DFT results

DFT-LDA run on gallium sesquitelluride (space group No. 166) (remark: without LO-TO splitting) finished: highest-frequency Γ mode without LO–TO splitting = 173 cm^-1
GGA-PBEsol run on AlBAsSb (space group No. 25) (remark: without LO-TO splitting) finished: highest-frequency Γ mode without LO–TO splitting = 557 cm^-1
GGA-PBEsol run on Ba5Bi2OSe (space group No. 123), same cell size and shape as Ba5Bi2OTe (remark: without LO-TO splitting) finished: highest-frequency Γ mode without LO–TO splitting = 196 cm^-1
r²SCAN run on MgZnPbSnS4 (space group No. 10), +1.2% uniaxial deformation along [010] (remark: without LO-TO splitting) finished: highest-frequency Γ mode without LO–TO splitting = 267 cm^-1
r²SCAN run on iron thiochromite (space group No. 12), (001)-plane biaxial strain: -2.4%, cell clamped out of plane (remark: without LO-TO splitting) finished: highest-frequency Γ mode without LO–TO splitting = 464 cm^-1 [experimental value: unstrained FeCr2S4 (cubic spinel, Fd-3m): highest zone-centre phonon = 380 cm⁻¹ (single crystal, FIR reflectivity)]
PET-OMAD-S (machine-learned potential) run on Ta2VSi2 (space group No. 127) (remark: without LO-TO splitting) finished: highest-frequency Γ mode without LO–TO splitting = 492 cm^-1
r²SCAN run on Ge2Si3C3 (space group No. 156) (remark: without LO-TO splitting) finished: highest-frequency Γ mode without LO–TO splitting = 809 cm^-1
MACE-MPA-0 (machine-learned potential) run on Ca3LaAl8 (space group No. 156) (remark: without LO-TO splitting) finished: highest-frequency Γ mode without LO–TO splitting = 290 cm^-1
HSE run on InGa3P2As2 (space group No. 156), under 4 GPa pressure (remark: without LO-TO splitting) finished: highest-frequency Γ mode without LO–TO splitting = 395 cm^-1
r²SCAN run on Y2CuAgSn (space group Amm2) (remark: without LO-TO splitting) finished: highest-frequency Γ mode without LO–TO splitting = 187 cm^-1
HSE run on ZrTi2Al4 (space group No. 139) (remark: without LO-TO splitting) finished: highest-frequency Γ mode without LO–TO splitting = 414 cm^-1
PET-MAD-S 1.6 (machine-learned potential) run on Mo4Pt (space group No. 166) (remark: without LO-TO splitting) finished: highest-frequency Γ mode without LO–TO splitting = 210 cm^-1